{"formula": "WTiMo2Te8", "sg": "P3m1", "xc": "rev-vdW-DF2", "calculated bandgap [eV]": 0.00}
{"formula": "GeSe", "case": "two-dimensional crystal, -2% biaxial strain in its plane", "xc": "DFT (LDA)", "strain energy [meV atom⁻¹]": 8.173, "average in-plane stress σ2D (+ tensile, − compressive) [N/m]": -1.780}
{"formula": "B1 SeSr", "lab value": "smallest direct gap = 4.47 eV (NaCl type, single crystal, 2 K, direct gap at X point)", "xc": "PW91", "calculated minimum vertical band gap [eV]": 2.842}
{"formula": "LiAg2Sb", "sg": "Fm-3m", "xc": "PBE+D3", "DOS within ~0.2 eV of EF [states/eV per atom]": 0.116}
{"formula": "ordered MgSnS₀.₅Te₁.₅", "sg": "Pmmm, No. 47", "case": "+3% biaxial strain in the (001) plane", "xc": "SevenNet-l3i5 (machine-learned potential)", "mean atomic volume [A^3/atom]": 28.5}
{"formula": "GeO₂", "sg": "Cc, No. 9", "lab value": "GeO2 (rutile, P42/mnm): band gap = 4.6 eV (single crystal, spectroscopic ellipsometry)", "xc": "HSE06@PBE", "calculated bandgap [eV]": 5.17}
{"formula": "ordered In₀.₅GaAl₀.₅O₃", "sg": "R3, No. 146", "xc": "GW (G0W0 from PBE)", "calculated minimum vertical band gap [eV]": 4.658}
{"formula": "ordered Si₀.₅Ge₀.₄Sn₀.₁", "sg": "R3m, No. 160", "case": "+1.6% biaxial strain in the (0001) plane, other dimensions held", "xc": "GFN1-xTB (tight binding)", "remark": "doubtful: so small a gap may close between the k-points", "calculated bandgap [eV]": 0.05}
{"formula": "AlLa₂NiO₆", "sg": "P4/mmm, No. 123", "xc": "DFT-PBEsol", "DOS within ~0.2 eV of EF [states/eV per atom]": 0.099, "spin polarization P close to the Fermi level [%]": 0.50}
{"formula": "HfSe₆Te₂W₃", "sg": "P3m1, No. 156", "xc": "PBE+D3(BJ)", "ρ_calc [g cm⁻³]": 9.211, "mean nearest-neighbor separation [Å]": 2.604, "a-axis length [Å]": 3.421, "cell length c [Å]": 25.96, "average distance from the Hf site to its 6 nearest neighbors [Å]": 2.631}
{"formula": "cubic double perovskite Ba₂BiO₆Y", "lab value": "a = 8.568 Å (cubic ordered perovskite)", "xc": "DFT-PBE", "ρ_calc [g cm⁻³]": 6.796, "mean nearest-neighbor separation [Å]": 2.318, "a-axis length [Å]": 8.678, "average distance from the Bi site to its 6 nearest neighbors [Å]": 2.118}
{"formula": "B₂Co₃Zr", "sg": "P6/mmm, No. 191", "case": "+1% uniaxial strain along [11-20]", "lab value": "unstrained B2Co3Zr (P6/mmm): volume = 10.39 Å³/atom (diffraction)", "xc": "DFT-r2SCAN", "mean atomic volume [A^3/atom]": 10.2}
{"formula": "AgCuO", "sg": "Cmme", "xc": "DFT-PBE", "ρ_calc [g cm⁻³]": 6.549, "mean nearest-neighbor separation [Å]": 1.939, "a-axis length [Å]": 6.065, "cell length b [Å]": 7.428, "cell length c [Å]": 4.219, "average distance from the Ag site to its 2 nearest neighbors [Å]": 2.146}
{"formula": "CaCdLi₄Si₂", "sg": "R3̄m, No. 166", "xc": "revPBE", "DOS within ~0.2 eV of EF [states/eV per atom]": 0.206}
{"formula": "ordered Si₀.₅Ge₀.₅", "sg": "P6̄m2, No. 187", "xc": "PET-OMat-S (machine-learned potential)", "mean atomic volume [A^3/atom]": 22.0}
{"formula": "edgarbaileyite (Hg₆O₇Si₂)", "case": "+1% biaxial strain in the (010) plane", "xc": "HSE06@PBE", "calculated bandgap [eV]": 1.93}